Computed values

Q: What does GGA-PBE give for MgO2Zn (R3m) (-1.2% uniaxial strain along [11-20])?
A: The lowest optical-branch frequency at the BZ center (negative for an imaginary mode) is 115.9 cm-1 and the average ε∞ is 3.821.

Q: What does GW (G0W0@PBE) give for CaHgOS (P63mc) (+1.6% biaxial strain in the (0001) plane)?
A: The calculated energy band gap is 1.6 eV.

In experiments on unstrained HfO2 (phase not stated), the smallest direct gap is 5.9 eV.
Q: What does GW (G0W0@LDA) give for t-hafnia (+0.5% biaxial strain in the (001) plane)?
A: The calculated lowest direct bandgap is 6.546 eV.

Task: estimate the GGA-PBEsol result for NaInO2 (sodium indate) (R-3m) (+1% uniaxial strain along [11-20]).
Answer: electron effective mass m* 0.27 m₀

Q: What does MACE-MPA-0 (machine-learned potential) give for Co3Fe4Rh (P4/mmm) (at 6 GPa)?
A: The cell volume per atom is 12 Å^3/atom.

Experiment gives unstrained MnNi3 (Pm-3m) a volume of 11.60 Å³/atom (diffraction).
Q: What does MACE-MPA-0 (machine-learned potential) give for Cu3Au-type MnNi3 (-0.5% biaxial strain in the (111) plane)?
A: The cell volume per atom is 11 Å^3/atom.

In the lab, unstrained RuSi (P213) shows a band gap of 0.31 eV (activated resistivity).
Task: estimate the HSE06@PBE result for FeSi-type ruthenium monosilicide (P213) (+3% uniaxial strain along [111]) (remark: doubtful: the step to a band edge, which was taken from another method's bands, may not hold here).
Answer: calculated energy band gap 0.3 eV

Q: What does r²SCAN give for NaMgF3 (Pnma) (+4.5% uniaxial strain along [100], other dimensions held) (remark: doubtful)?
A: The harmonic mean of the directional hole effective masses is 8.383 m₀.

Task: estimate the PET-OMat-S (machine-learned potential) result for MnNiP (P-62m).
Answer: formation enthalpy -0.6 eV atom⁻¹

Task: estimate the TPSS result for Li2O6PTa (R3) (remark: doubtful: it includes the strain energy of another functional's geometry).
Answer: formation enthalpy -2.3 eV atom⁻¹

Q: What does r²SCAN give for AlAsIn2P2 (P3m1) (remark: doubtful)?
A: The static dielectric constant is 12.

Task: estimate the GGA-PBEsol result for SrBaHfTiO6 (P4/mmm).
Answer: lowest optical-branch frequency at the BZ center (negative for an imaginary mode) -229.4 cm-1

Task: estimate the GGA-PBEsol result for a sheet of NbS8Sb2Ta.
Answer: electron work function 5.6 eV

When GaP (F-43m) is measured, the volume is 20.24 Å³/atom (diffraction).
Task: estimate the GFN1-xTB (tight binding) result for GaP (I-4m2).
Answer: cell volume per atom 18 Å^3/atom

Q: What does GGA-PBEsol give for HfO9Pb3Ti2 (Pmm2) (remark: doubtful)?
A: The harmonic mean of the directional hole effective masses is 0.502 m₀.

Q: What does GGA-PBE give for GeNi2Si (Pmm2)?
A: The formation enthalpy is -0.3 eV atom⁻¹.

Task: estimate the MS2 result for Li2TaNbO6 (I4mm) (+0.75% biaxial strain in the (001) plane).
Answer: cell volume per atom 13 Å^3/atom

Measurements on unstrained O5STi (Pnma) find a volume of 12.95 Å³/atom (298 K, diffraction).
Q: What does CHGNet 0.3.0 (machine-learned potential) give for O5STi (Pnma) (+1% uniaxial strain along [010])?
A: The cell volume per atom is 14 Å^3/atom.

Q: What does GGA-PBE give for As2Ga3N (P3m1)?
A: The density of states within about 0.2 eV of the Fermi energy is 0.104 states/eV per atom.

Task: estimate the r²SCAN result for S2SeSn4Te (Pm).
Answer: electron effective mass m* 0.38 m₀

Task: estimate the GGA-PBEsol result for O7Sc2Sn2 (Fd-3m).
Answer: mass density 5.654 g cm⁻³, nearest-neighbor distance averaged over all atoms 2.080 Å, lattice constant a 10.11 Å and ⟨d⟩ from the Sc site to its 8 NNs 2.317 Å

Q: What does HSE06@PBE give for Ga4S2SeTe (P3m1)?
A: The calculated lowest direct bandgap is 1.046 eV.

Q: What does GGA-PBEsol give for GaN3ScY (Cm) (+4.5% biaxial strain in the (001) plane, other dimensions held)?
A: The total energy per atom referenced to zero strain is 53.68 meV atom⁻¹ and the mean in-plane stress σ∥ (positive = tensile) is 13.33 GPa.

Task: estimate the LDA result for AgAsIIn (R3m) (-1.5% biaxial strain in the (11-20) plane).
Answer: lattice constant a 4.279 Å, c-axis length 21.85 Å, mass density 6.013 g cm⁻³, nearest-neighbor distance averaged over all atoms 2.570 Å, shortest As–X distance (X in the first shell) 2.466 Å and distance from arsenic to the furthest atom in its first coordination sphere 2.588 Å

Q: What does revPBE give for a sheet of WS2 (tungsten disulfide)?
A: The VBM depth below vacuum is 5.6 eV.

Q: What does LDA give for ReSSe (R3m)?
A: The density of states within about 0.2 eV of the Fermi energy is 0.746 states/eV per atom and the ⟨vF⟩ is 3.275 10⁵ m/s.

Task: estimate the GGA-PBE result for SrPbHf2O6 (P4/mmm).
Answer: lowest optical-branch frequency at the BZ center (negative for an imaginary mode) -87.58 cm-1

Q: What does GGA-PBE give for beta-cobalt aluminide (at 9 GPa)?
A: The density of states within about 0.2 eV of the Fermi energy is 0.389 states/eV per atom and the ⟨vF⟩ is 2.953 10⁵ m/s.

Q: What does LDA give for C4CaZr (P-1) (+2.4% biaxial strain in the (001) plane)?
A: The DOS at the Fermi level is 0.262 states/eV per atom.

Task: estimate the r²SCAN result for Zr3TiN4 (Pm-3m).
Answer: density of states within about 0.2 eV of the Fermi energy 0.392 states/eV per atom, shear modulus (VRH average) 164.6 GPa, E_VRH 409.5 GPa, elastic stiffness constant C11 556.6 GPa, elastic stiffness constant C12 122.2 GPa and elastic stiffness constant C44 136.5 GPa

Task: estimate the PBE+D3 result for LiInO2 (I41/amd) (-3.6% biaxial strain in the (001) plane, other dimensions held).
Answer: calculated lowest direct bandgap 2.581 eV

Measurements on RuO2 (P42/mnm) find a formation enthalpy of -72.8 kcal/mol, or -1.05 eV/atom (298 K).
Task: estimate the WC result for RuO2 (ruthenium(IV) oxide) (Fm-3m) (remark: doubtful: it includes the strain energy of another functional's geometry).
Answer: formation enthalpy -0.9 eV atom⁻¹